A freestanding sheet of Mo2Se3Te (space group P2/m) (number of layers: 1) was studied in LDA, where its computed VBM–CBM gap equals 1.41 eV. As measured, Mo2Se3Te (alloy, P63/mmc) has an optical gap of 1.42 eV (1 layer, photoluminescence peak).
Within HSE, a (11-20)-oriented surface of barium zinc oxysulfide (BaZnOS) (space group P3m1) (8.0 Å slab) is found to have a computed VBM–CBM gap of 3.58 eV. When bulk BaZnOS (orthorhombic) is measured, the band gap is 3.9 eV.
a (001)-oriented VMo2 surface (space group I4/mmm) (13.8 Å slab) was studied in r²SCAN, where its computed VBM–CBM gap equals 0.00 eV.
Ca2PtAu (space group P2_1/m) was studied in HSE, where its computed VBM–CBM gap equals 0.00 eV.
Zr2CoGa3 (space group P63/mmc) was studied in HSE, where its computed VBM–CBM gap equals 0.00 eV.
Within HISS, a freestanding sheet of Hf2PtS3Se3 (space group Cm) (2 ML) is found to have a computed VBM–CBM gap of 1.87 eV.
Within HISS, a (001)-oriented Y2GaTe surface (space group Cmcm) (4.1 Å slab) is found to have a computed VBM–CBM gap of 0.00 eV.
Within HSE, Sc2HfNiCu2Al3 (space group Amm2) is found to have a computed VBM–CBM gap of 0.00 eV.
Within HSE, VIn3O6 (space group R3) is found to have a computed VBM–CBM gap of 1.82 eV.
Within HSE, VGeSb (space group P4/nmm) is found to have a computed VBM–CBM gap of 0.00 eV.
Within v2-sregTM, a (10-10)-oriented La3Ir2PtSn3 surface (space group P-62m) (6.5 Å slab) is found to have a computed VBM–CBM gap of 0.00 eV.
a (100)-oriented IrNi3B2 surface (space group C2/m) (11.3 Å slab) was studied in HSE, where its computed VBM–CBM gap equals 0.00 eV.